First-principles data

BiNaCl$_{4}$, two-dimensional structure
functional: PBEsol
lattice constant a: 4.048 Å
lattice constant b: 7.176 Å
mean distance to the nearest neighbour: 2.711 Å
height between the outermost atoms: 3.081 Å
shortest distance from Cl to its first shell of neighbours: 2.663 Å
longest distance from Cl to its first shell of neighbours: 2.959 Å

VTaO$_{5}$ in P2$_{1}$/m, biaxial ε$_{∥}$ = +3%, (010) plane
functional: r²SCAN
lattice constant a: 4.034 Å
lattice constant b: 3.642 Å
lattice constant c: 12.77 Å
density: 5.520 g/cm³
mean distance to the nearest neighbour: 1.785 Å
shortest distance from Ta to its first shell of neighbours: 1.825 Å

PdNiGe in P4/nmm, +3% biaxial strain in the (001) plane
functional: PBEsol
lattice constant a: 3.694 Å
lattice constant c: 6.055 Å
density: 9.559 g/cm³
mean distance to the nearest neighbour: 2.386 Å
shortest distance from Pd to its first shell of neighbours: 2.428 Å
longest distance from Pd to its first shell of neighbours: 3.146 Å
observed: unstrained PdNiGe (PbFCl type, P4/nmm): a = 3.595, c = 6.272 Å (X-ray diffraction), density = 9.74 g/cm³ (X-ray density, X-ray diffraction)

Ni$_{2}$PtFe in P2/m
functional: PBEsol
lattice constant a: 5.143 Å
lattice constant b: 3.625 Å
lattice constant c: 8.077 Å
density: 12.77 g/cm³
mean distance to the nearest neighbour: 2.473 Å
β of the conventional cell: 107.3 °

Ga$_{2}$InSc$_{3}$N$_{6}$ in Cm, biaxial ε$_{∥}$ = +1.5%, (001) plane
functional: PBEsol
lattice constant a: 16.36 Å
lattice constant b: 3.197 Å
lattice constant c: 5.377 Å
density: 5.973 g/cm³
mean distance to the nearest neighbour: 2.134 Å
shortest distance from Ga to its first shell of neighbours: 2.068 Å

ordered Ge$_{0.3125}$Si$_{0.6875}$ in Pm, biaxial ε$_{∥}$ = +0.5%, (001) plane
functional: r²SCAN
lattice constant a: 6.773 Å
lattice constant b: 3.916 Å
lattice constant c: 12.88 Å
density: 3.317 g/cm³
mean distance to the nearest neighbour: 2.375 Å
shortest distance from Ge to its first shell of neighbours: 2.383 Å

fluorite-type CoSi2 in Fm-3m, +3% uniaxial strain along [111]
functional: PBE
lattice constant a: 5.383 Å
density: 4.908 g/cm³
mean distance to the nearest neighbour: 2.324 Å
shortest distance from Co to its first shell of neighbours: 2.324 Å
longest distance from Co to its first shell of neighbours: 2.352 Å
mean transverse strain: -0.894 %
observed: unstrained CoSi2 (cubic, Fm-3m): a = 5.365 Å, density = 4.9 g/cm³ (298 K)

SnSi5C6 in P3m1
functional: r²SCAN
lattice constant a: 3.159 Å
lattice constant c: 15.59 Å
density: 4.081 g/cm³
mean distance to the nearest neighbour: 1.897 Å

ReMo$_{2}$NbS$_{8}$ in Imm2, biaxial ε$_{∥}$ = +0.75%, (010) plane
functional: PBE+D3(BJ)
lattice constant a: 3.184 Å
lattice constant b: 24.12 Å
lattice constant c: 5.517 Å
density: 5.702 g/cm³
mean distance to the nearest neighbour: 2.404 Å
shortest distance from S to its first shell of neighbours: 2.391 Å

Cu$_{9}$NiPt$_{2}$ in P4/mmm
functional: LDA
lattice constant a: 3.610 Å
lattice constant c: 10.68 Å
density: 12.18 g/cm³
mean distance to the nearest neighbour: 2.505 Å
shortest distance from Ni to its first shell of neighbours: 2.458 Å
longest distance from Ni to its first shell of neighbours: 2.553 Å

MoSSe in Cm, biaxial ε$_{∥}$ = -2.4%, (100) plane
functional: PBE+D3(BJ)
lattice constant a: 25.66 Å
lattice constant b: 3.135 Å
lattice constant c: 5.425 Å
density: 6.436 g/cm³
mean distance to the nearest neighbour: 2.427 Å
shortest distance from Mo to its first shell of neighbours: 2.379 Å

NbSrO$_{3}$ in Pm$\bar{3}$m, pressure: 10 GPa
functional: PBEsol
lattice constant a: 3.955 Å
density: 6.135 g/cm³
mean distance to the nearest neighbour: 2.141 Å
mean distance from the Nb site to its 6 nearest neighbours: 1.977 Å
observed: NbSrO3 (cubic perovskite, Pm-3m) at ambient pressure: a = 4.02 Å